Simulation summary

With DFT-PBEsol, we obtain for Al2MgSe3S (Cm) a compression modulus of 43 GPa.
Calculations on Ba2CdTeO6 (R-3) (+1.2% biaxial strain in the (0001) plane) with DD-RSH-CAM yield a calculated energy band gap of 4.18 eV. As measured, unstrained Ba2CdTeO6 (I4/m) has a band gap of 3.3 eV (powder, diffuse reflectance).
Calculations on BiNb6Sb (Pm-3) with DFT-PBEsol yield a DOS near E_F (about ±0.4 eV) of 0.705 states/eV per atom, a Hill-averaged shear modulus G_H of 82.14 GPa, an aggregate Young's modulus Y (VRH) of 214.1 GPa, a highest Γ-point phonon frequency of the simulation cell of 238.7 1/cm, an enthalpy of mixing ΔH_mix from the Pm-3n end members Nb3Sb and Nb3Bi of 3.050 meV/atom and a Poisson's ratio (Hill) of 0.303.
Calculations on ordered Ti1.5Hf0.5CN (Cmmm) with GFN1-xTB (tight binding) (remark: without LO-TO splitting) yield an ω_max(Γ) of 622 1/cm.
With DFT (r2SCAN), we obtain for Ni4BP (P4/mmm) an enthalpy of formation of -0.37 eV per atom.
Calculations on Ga2InSb3 (P63mc) with DFT-PBEsol yield an atomic volume of 30.6 A^3/atom.
With hybrid DFT (HSE06), we obtain for Ag2GeSn (P4/mmm) (remark: doubtful: it includes the strain energy of another functional's geometry) an enthalpy of formation of 0.17 eV per atom.
With r²SCAN+D3(BJ), we obtain for ThSrBr6 (C2/m) a mass density of 4.378 g/cm^3, a mean distance to the closest neighbouring atom of 2.864 Å, a unit-cell edge length a of 7.355 Å, a cell parameter along the b axis of 11.77 Å, a lattice parameter c of 7.287 Å and a ∠(a, c) of the conventional cell of 106.0 deg.
Calculations on 15R-silicon carbide (ε_biax = -0.8% in the (11-20) plane) with hybrid DFT (HSE06) (remark: without LO-TO splitting) yield an ω_max(Γ) of 976 1/cm. As measured, unstrained SiC (15R, R3m) has a highest zone-centre phonon of 965 cm⁻¹ (Raman).
With GFN1-xTB (tight binding), we obtain for B2AsP (P-4m2) an atomic volume of 12.5 A^3/atom.
Calculations on Na2LiBN2 (I4/mmm) with WC yield an effective mass of electrons of 0.47 m_0.
Calculations on GeF4 (I-43m) (at 2 GPa) with rVV10 yield a calculated energy band gap of 4.66 eV.
With hybrid DFT (HSE06), we obtain for InZnPTe (R3m) an atomic volume of 27.2 A^3/atom.
Calculations on TaSnTiS6 (P3m1) with rVV10 (remark: without LO-TO splitting) yield an ω_max(Γ) of 363 1/cm.
Calculations on PbCaBa2S4 (P2/m) with DFT (r2SCAN) yield a static relative permittivity of 20.5.
Calculations on ordered In1.5Ga0.5O3 (R3) with r²SCAN+rVV10 yield an atomic volume of 11.8 A^3/atom.
With DFT-PBEsol, we obtain for Sn3Si6C (Imm2) a longest C–neighbour distance in the first coordination sphere of 2.291 Å.
With hybrid DFT (HSE06), we obtain for Rb2HfCl2I4 (C2/m) (-1% uniaxial strain along [100]) a calculated min. direct gap of 3.436 eV.
With hybrid DFT (HSE06), we obtain for ZrPtIn (F-43m) (remark: doubtful: it includes the strain energy of another functional's geometry) an enthalpy of formation of -0.87 eV per atom.
With hybrid DFT (HSE06), we obtain for ordered Ba0.5Sr1.5N2Cl (P1) an enthalpy of mixing ΔH_mix from the C2/c end members Sr2N2Cl and Ba2N2Cl of 7.653 meV/atom.
Calculations on CuAgHf4 (P4/mmm) with SevenNet-0 (machine-learned potential) yield an atomic volume of 19.8 A^3/atom.
Calculations on hcp aluminum (P63/mmc) (-1.6% [0001] uniaxial strain) with GW (G0W0@PBEsol) yield a mean carrier speed at the Fermi energy of 14.71 10⁵ m/s.
With DFT-PBEsol, we obtain for lutetium oxyfluoride (LuOF) (R-3m) a calculated energy band gap of 5.06 eV.
Calculations on GaIr2Hf (I4/mmm) with DFT (r2SCAN) yield an atomic volume of 15.6 A^3/atom.
Calculations on ordered Zn0.2Hg0.8Se0.4Te0.6 (I-4m2) with DFT (r2SCAN) yield an atomic volume of 31.7 A^3/atom.
Calculations on GaAlCa3As4 (C2) with DFT (LDA) (remark: doubtful: it includes the strain energy of another functional's geometry) yield an enthalpy of mixing ΔH_mix from the C2/c end members Ca3Al2As4 and Ca3Ga2As4 of 0.308 meV/atom.
Calculations on Ge3S3SeTe2 (P31m) with r²SCAN+D3(BJ) yield an atomic volume of 23.2 A^3/atom.
With DFT-PBEsol, we obtain for InCu4Lu (F-43m) (ε_biax = +3.6% in the (001) plane) a DOS near E_F (about ±0.2 eV) of 0.123 states/eV per atom, a strain energy per atom of 21.75 meV/atom and an average in-plane normal stress (+ tensile, − compressive) of 6.188 GPa.
Calculations on Au3ZnTa4Zr4 (I4mm) with MACE-MPA-0 (machine-learned potential) yield a lowest ω_opt(Γ) (< 0 if imaginary) of 47.61 1/cm.
With DFT (r2SCAN), we obtain for ordered W0.5Mo0.5Si1.75Ge0.25 (I4mm) an atomic volume of 13.6 A^3/atom.
Calculations on Tl2S (P-3m1) with DFT (r2SCAN) yield a calculated energy band gap of 0.00 eV. Experiment gives Tl2S (R-3) a band gap of 1.0 eV (approximate).
With PBEsol+DMFT, we obtain for L10 PdMn (-2.25% [110] uniaxial strain, lateral dimensions fixed) a long-time d-shell moment in the paramagnet (maximum over sites) of 3.953 μ_B and a largest instantaneous d-shell magnetic moment of 4.033 μ_B.